DFT results

Al3PAsSb (Cm) | r²SCAN | volume: 24.0 Å³ per atom
Sc2Co (I4/mcm), keeping the Nb2Co lattice | PET-OMat-S (machine-learned potential) (remark: without LO-TO splitting) | highest-frequency Γ mode without LO–TO splitting: 277 cm^-1
Hf2Sn (I4/mcm) | r²SCAN | density ρ: 11.93 g/cm^3 | average distance from each atom to its closest neighbor: 2.872 angstrom | a: 6.886 angstrom | unit-cell parameter c: 5.587 angstrom | average nearest-neighbor distance at the 10-coordinate Sn site: 2.937 angstrom
Li2SiS3 (Cc) | HSEsol+SOC | theoretical smallest direct gap: 4.142 eV
NbZr2TiN2 (Amm2) | SevenNet-0 (machine-learned potential) | volume: 14.7 Å³ per atom
Al2Se2S (Cm) | r2SCAN+D3(BJ) | highest Gamma-point phonon wavenumber of the calculated cell: 507.1 cm^-1 | formation energy referenced to the P3m1 phases of Al2Se3 and Al2S3: 5.664 meV atom⁻¹
Bi3S3O2 (I4/mmm), +1.5% [100] uniaxial strain | rVV10 | volume: 21.7 Å³ per atom [experiment: unstrained Bi3S3O2 (I4/mmm): volume 20.31 Å³/atom (diffraction)]
tetrachlorosilane (I-42m) | r2SCAN+D3(BJ) | E_f: -1.49 eV atom⁻¹
CrIr2 (Fmmm) | PBEsol (remark: doubtful: it relaxed to a cell whose proportions differ from the given one's by over 8%) | density of states N(E) averaged over approximately EF ± 0.4 eV: 0.956 states/eV per atom | shear modulus (VRH average): 204.1 GPa | Young's modulus (Voigt–Reuss–Hill average): 513.1 GPa | highest Gamma-point phonon wavenumber of the calculated cell: 276.4 cm^-1 | νH: 0.257 | polycrystalline longitudinal sound velocity: 5.829 km s⁻¹
K2S2O5 (P21/m), -2.25% biaxial strain in (001), no Poisson relaxation | PBEsol (remark: without LO-TO splitting) | highest-frequency Γ mode without LO–TO splitting: 1160 cm^-1
NbSbP2O10 (P4mm), -1.6% isotropic strain within the (001) plane | r²SCAN | a: 6.338 angstrom | unit-cell parameter c: 3.968 angstrom | density ρ: 4.548 g/cm^3 | average distance from each atom to its closest neighbor: 1.620 angstrom | minimum first-shell coordination distance d_min of Nb: 1.770 angstrom | largest Nb–ligand distance in the first coordination shell: 2.198 angstrom
BaRhCoP2 (I-4m2) | r²SCAN | min. optical phonon freq. at Γ (imag. as negative): 88.42 cm^-1
Ca2LaFeO6 (Fm-3m) | SCAN (remark: not the ground state) | theoretical band gap Eg: 0.89 eV
In4NAs2Sb (R3m) | LDA | theoretical band gap Eg: 0.00 eV
WPdPt (Cmcm), +2.4% biaxial strain in the (100) plane | EAM (force field) (remark: without LO-TO splitting) | highest-frequency Γ mode without LO–TO splitting: 152 cm^-1
FeNbVO6 (P1) | PBEsol | density ρ: 4.714 g/cm^3 | average distance from each atom to its closest neighbor: 1.819 angstrom | a: 3.732 angstrom | b-axis lattice constant: 5.113 angstrom | unit-cell parameter c: 6.258 angstrom | average nearest-neighbor distance at the 4-coordinate Fe site: 1.903 angstrom
Ti2InN (R3m) | HSE06 (remark: without LO-TO splitting) | highest-frequency Γ mode without LO–TO splitting: 582 cm^-1
indium orthoniobate (Cmcm) | r²SCAN (remark: without LO-TO splitting) | highest-frequency Γ mode without LO–TO splitting: 905 cm^-1 [experiment: InNbO4 (P2/c): highest zone-centre phonon 817 cm⁻¹ (powder, Raman spectroscopy)]
1T-platinum(IV) selenide, +0.5% [11-20] uniaxial strain | vdW-DF2 | volume: 25.1 Å³ per atom [experiment: unstrained PtSe2 (P-3m1): volume 20.18 Å³/atom (diffraction)]
Cu2CdGeSeTe3 (Cm), -0.75% biaxial strain in the (001) plane | r²SCAN (remark: without LO-TO splitting) | highest-frequency Γ mode without LO–TO splitting: 236 cm^-1
TiMoN (Pmn21) | LDA | volume: 11.6 Å³ per atom
zinc-blende CdTe (F-43m) | Stillinger-Weber (force field) | volume: 34.0 Å³ per atom [experiment: volume 34.01 Å³/atom (diffraction)]
M-type LuTaO4 (C2/c) | mTASK | theoretical band gap Eg: 5.38 eV
HfZr3Pb8 (Cm) | PBEsol | density ρ: 11.87 g/cm^3 | average distance from each atom to its closest neighbor: 3.068 angstrom | a: 8.551 angstrom | b-axis lattice constant: 8.715 angstrom | unit-cell parameter c: 8.201 angstrom | β (conventional cell): 105.0 °